{"compound": "YIn2N3", "space_group": "Immm", "method": "mBJ", "electron effective mass [m_e]": 0.16}
{"compound": "TiV2NbO8", "space_group": "Immm", "method": "DFT-PBEsol", "lattice constant a [Å]": 5.864, "lattice constant b [Å]": 6.514, "lattice constant c [Å]": 6.540, "density [g/cm³]": 4.928, "mean distance to the nearest neighbour [Å]": 1.945, "shortest distance from Ti to its first shell of neighbours [Å]": 1.955}
{"compound": "B2 YZn", "space_group": "Pm-3m", "method": "PET-MAD-S 1.6 (machine-learned potential)", "volume [Å³/atom]": 23, "experiment": "volume 22.56 Å³/atom (diffraction)"}
{"compound": "FePtAuNi", "space_group": "Pmmm", "method": "PW91", "remark": "not the ground state", "volume [Å³/atom]": 14}